* cubic TiH$_{2}$, P = 6 GPa: r2SCAN atomic volume 7 Å^3/atom; vs lab value: TiH2 (Fm-3m) at ambient pressure: volume = 7.42 Å³/atom (diffraction)
* tetragonal ordered Ga$_{0.5}$Al$_{0.5}$Sb (space group P$\bar{4}$m2): PBEsol atomic volume 29 Å^3/atom